Computed values

According to rVV10, TiSnSSe₃ in Pm has an energy of formation of -0.7 eV per atom.

Experiment gives CuAlTe2 (chalcopyrite, I-42d) a density of 5.5 g/cm³. At the DFT-HSE06 level, CuAlTe2 in Ama2 shows a density of 5.183 g/cm³, a mean distance to the nearest neighbour of 2.585 Å, a lattice constant a of 8.583 Å, a lattice constant b of 8.563 Å and a lattice constant c of 12.06 Å.

According to r2SCAN+D3(BJ), Zn2SSe in P-4m2 (remark: doubtful: it includes the strain energy of another functional's geometry) has an energy of formation of -0.9 eV per atom.

According to DFT-PBEsol, Ni₂CoV₂Si₄ in P3m1 has a density of states within about 0.2 eV of the Fermi level of 0.586 states/eV per atom, a spin polarisation near the Fermi level of 52.84 %, a shear modulus (Hill average) of 67.19 GPa, a Young's modulus (Hill average) of 179.1 GPa, an elastic constant C11 of 258.2 GPa and an elastic constant C12 of 144.8 GPa.

According to DFT-r2SCAN, Nb₂TaP₃ in Immm (3 GPa) has a lattice constant a of 3.562 Å, a lattice constant b of 5.019 Å, a lattice constant c of 10.72 Å, a density of 7.963 g/cm³ and a mean distance to the nearest neighbour of 2.480 Å.

At the DFT-r2SCAN level, PbMg₄ in P-3m1 (remark: without LO-TO splitting) shows a top optical phonon of 259 cm⁻¹.

Measurements on FeTeCl7 (P1) find a = 6.539, b = 8.388, c = 9.966 Å (X-ray diffraction, on the paper's own axes). At the r2SCAN+D3(BJ) level, FeTeCl₇ in P1 (8 GPa) shows a lattice constant a of 5.860 Å, a lattice constant b of 7.639 Å, a lattice constant c of 8.948 Å, a density of 3.699 g/cm³, a mean distance to the nearest neighbour of 2.221 Å and a shortest distance from Cl to its first shell of neighbours of 2.100 Å.

At the MS2 level, Ba₂SrTe₃ in P-3m1 (remark: doubtful: it includes the strain energy of another functional's geometry) shows an energy of formation of -1.9 eV per atom.

At the DFT-r2SCAN level, In₆AsSb₅ in Pmm2 shows an energy of formation of -0.3 eV per atom.

According to DFT (LDA), GaNiAgSc in P-6m2 has a calculated band gap of 0.0 eV.

At the r2SCAN+D4 level, CH₆F₆N₃P in R-3m shows a calculated band gap of 6.0 eV.

According to rSCAN, Rb₂SCl₄ in I4/mmm has an energy of formation of -1.3 eV per atom.

At the HSE06+BSE level, SrSbAsO₆ in P312 ([1-100]–[0001] shear strain: +1.5%) shows a binding energy of the lowest direct exciton of 0.768 eV, a reflectance at 589 nm of 10.31 % and a refractive index at 589 nm of 1.946.

At the DFT-PBEsol level, Sr2Si3 in Cmcm shows a volume of 24 Å³ per atom.

At the DFT-PBEsol level, NbTi₃CN₂ in Imm2 shows a density of states within about 0.2 eV of the Fermi level of 0.559 states/eV per atom.

At the PET-MAD-S 1.6 (machine-learned potential) level, Ga₂Cu₂SeTe₃ in Amm2 shows a transverse speed of sound in a polycrystal of 1.988 km/s and an elastic Debye temperature of 223.1 K.